Calculated properties

Calculations on Sn₂Y (Cmcm, orthorhombic) (biaxial ε_∥ = +1.2%, (001) plane) with DFT-PBEsol yield a volume of 25.7 A^3/atom.
Calculations on BGa₂InSb₄ (R3m, rhombohedral) with PET-OMat-S (machine-learned potential) yield a lowest ω_opt(Γ) (< 0 if imaginary) of 31.81 cm-1.
With HSE06+D3, we obtain for C₁₀H₁₅N₃S₈ (P1, triclinic) a mass density of 1.542 g/cc, a nearest-neighbor distance averaged over all atoms of 1.244 Å, a lattice constant a of 6.025 Å, a b-axis lattice constant of 8.705 Å, a cell length c of 9.562 Å and an average distance from the S site to the atoms in its nearest-neighbour shell of 1.548 Å.
Calculations on Co₂CuTi₃ (P4/mmm, tetragonal) (under +0.75% shear between [001] and [100]) with LDA (VWN) yield a density of states N(E) averaged over approximately E_F ± 0.2 eV of 1.217 states/eV per atom.
Calculations on PtV₃ (Pm3̄m, cubic) with WC yield a theoretical bandgap of 0.00 eV. When PtV3 (Pm-3n) is measured, the band gap is 0 eV (a metal, no gap).
Calculations on Ga₂Pd₂Pt (C2, monoclinic) with DFT-r2SCAN yield a mass density of 11.69 g/cc, a nearest-neighbor distance averaged over all atoms of 2.468 Å, a lattice constant a of 8.340 Å, a b-axis lattice constant of 7.024 Å, a cell length c of 5.452 Å and a lattice angle β of the conventional cell of 103.1 deg.
With rVV10, we obtain for a freestanding sheet of C₃NH₅Br an EA of 2.74 eV.
With DFT-PBEsol, we obtain for BiSb₃Y₄ (P2/c, monoclinic) a density of states N(E) averaged over approximately E_F ± 0.4 eV of 0.155 states/eV per atom and a relative energy E_rel (reference: I4/mmm ordering) of -1.218 meV per atom.
Calculations on AgPPd₅ (P4/mmm, tetragonal) with DFT-PBEsol (remark: doubtful: two programs disagree under PBEsol) yield a 193 nm refractive index of 1.309.
With RS-DDH, we obtain for TlNiAlF6 (P312) (+3.6% biaxial strain in the (0001) plane) (remark: doubtful: the k-points may have missed a band edge, or a crossing of bands) a theoretical bandgap of 8.02 eV.
With DFT-PBEsol, we obtain for CoGe₂HfNb (C2/m, monoclinic) (biaxial ε_∥ = +1%, (001) plane) a density of states N(E) averaged over approximately E_F ± 0.2 eV of 0.575 states/eV per atom, a total energy per atom referenced to zero strain of 2.756 meV per atom and an average in-plane stress (σ_xx + σ_yy)/2 (tensile > 0) of 2.910 GPa.
With SevenNet-0+D3(BJ) (machine-learned potential), we obtain for C2Cl3N (Cmc21) (at 3 GPa) a volume of 16.6 A^3/atom.
With PET-OMat-S+D3(BJ) (machine-learned potential), we obtain for ClLaSe (Pmmn, orthorhombic) (remark: without LO-TO splitting) a highest optical phonon frequency at Γ of 199 cm-1.
With DFT-r2SCAN, we obtain for AgO₆PdPt₂ (Cmmm, orthorhombic) (under biaxial strain of +2.4% in the (001) plane, other dimensions fixed) a nearest-neighbor distance averaged over all atoms of 2.072 Å, a shortest Ag–neighbor distance in the first coordination shell of 2.363 Å and a longest Ag bond length in the first coordination shell of 2.614 Å.
With SOGGA, we obtain for lanthanum cobaltite (Imma, orthorhombic) (P = 3 GPa) a density of states N(E) averaged over approximately E_F ± 0.2 eV of 0.732 states/eV per atom, a spin polarisation near the Fermi level of -62.73 % and a maximum local spin moment of 0.965 μ_B.
Calculations on tetragonal strontium hafnate (I4/mcm, tetragonal) with DFT-PBEsol yield a volume of 13.4 A^3/atom.
Calculations on Mo₃SSe₅ (Cm, monoclinic) with r2SCAN+D3(BJ) yield a shortest Mo–neighbor distance in the first coordination shell of 2.396 Å and a longest Mo bond length in the first coordination shell of 2.533 Å.
With DFT-HSE06, we obtain for Y2InC (P63/mmc) a density of states N(E) averaged over approximately E_F ± 0.2 eV of 0.464 states/eV per atom, an arithmetic mean of the Voigt and Reuss shear moduli of 48.96 GPa, an isotropic Young's modulus in the Voigt–Reuss–Hill (VRH) scheme of 120.0 GPa, a C11 of 152.3 GPa, a C12 of 46.20 GPa and a C13 of 24.11 GPa.
With DFT-r2SCAN, we obtain for CNb₃Sn (Cmcm, orthorhombic) a volume of 16.3 A^3/atom.
With DFT-r2SCAN, we obtain for AgLa₂LiO₂Se₂ (P4̄m2, tetragonal) an E_form of -2.49 eV per atom.
With DFT-PBEsol, we obtain for Pb₅SSe₄SnTe (Cm, monoclinic) an E_form of -0.48 eV per atom.
Calculations on AlFe₁₄Ge (Cmmm, orthorhombic) with DFT-PBEsol yield an E_form of -0.07 eV per atom.
Calculations on Ba₂BiO₈Sb₃ (Cm, monoclinic) with PBEsol+D3 yield an electron band mass of 1.91 m₀.
With DFT-PBEsol, we obtain for Mg3HgZn2S6 (P1) (P1 order with 47% unlike pairs) a volume of 21.8 A^3/atom.